Computed values

formula & space group & system & method & remark & result & experiment \\
\hline
Pd3Au & I4/mmm & - & PET-OMat-S (machine-learned potential) & - & volume 15.9 Å³/atom & - \\
Mg$_5$O$_2$Te$_3$ & I$\bar{4}$m2, #119 & - & MACE-MPA-0 (machine-learned potential) & - & elastic constant C11 75.51 GPa; elastic constant C12 39.87 GPa; elastic constant C13 34.62 GPa; elastic constant C33 97.63 GPa; elastic constant C44 -7.71 GPa & - \\
Ta5V & P4/mmm & +3% uniaxial strain along [110], other dimensions held & DFT-r2SCAN & - & lowest optical phonon at the zone centre (negative if imaginary) 51.68 cm⁻¹ & - \\
SrCuAs & P6$_3$/mmc, #194 & - & PET-OMat-S (machine-learned potential) & - & volume 22.8 Å³/atom & - \\
BaRh$_3$Ge$_2$ & P6/mmm, #191 & - & r²SCAN+SOC & - & energy of formation -0.71 eV/atom & - \\
Ba$_3$InO & Pm$\bar{3}$m, #221 & under biaxial strain of +1% in the (001) plane & DFT-HSE06 & - & density of states within about 0.2 eV of the Fermi level 0.877 states/eV per atom & - \\
Mg$_2$HfZrN$_4$ & P2/m, #10 & - & DD-r²SCANH & - & calculated band gap 2.35 eV & - \\
Na$_2$ScO$_6$Br & R$\bar{3}$, #148 & - & SOGGA & - & mean electron mass 0.97 m_e & - \\
Cu$_4$Bi & I4/m, #87 & - & DFT-r2SCAN & without LO-TO splitting & top optical phonon 185 cm-1 & - \\
Cd$_5$ZnSe$_3$STe$_2$ & Cm, #8 & - & DFT-PBEsol & - & longitudinal speed of sound in a polycrystal 3.583 km/s; transverse speed of sound in a polycrystal 1.697 km/s; elastic Debye temperature 186.2 K & - \\
Be2SSe & P-4m2 & +1.6% uniaxial strain along [110] & DFT-PBEsol & - & volume 15.6 Å³/atom & - \\
InAlN2 & Pmn21 & - & DFT (LDA) & - & volume 12.5 Å³/atom & - \\
2H-indium monoarsenide & - & - & r²SCAN+rVV10+SOC & doubtful: the gap is so narrow that the bands may be crossed or inverted & calculated band gap 0.09 eV & InAs (wurtzite, P63mc): band gap = 0.44 eV (nanostructure, 300 K, polarized photocurrent spectroscopy) \\
BaTaBiO$_6$ & P312, #149 & - & WC & - & calculated band gap 1.52 eV & - \\
LaAg$_3$AuIn & R3m, #160 & - & DFT-PBEsol & - & bulk modulus 98 GPa & - \\
TaS2 & P-3m1 & on the lattice of TaSe2 & vdW-DF-cx & - & lowest optical phonon at the zone centre (negative if imaginary) 200.8 cm⁻¹ & - \\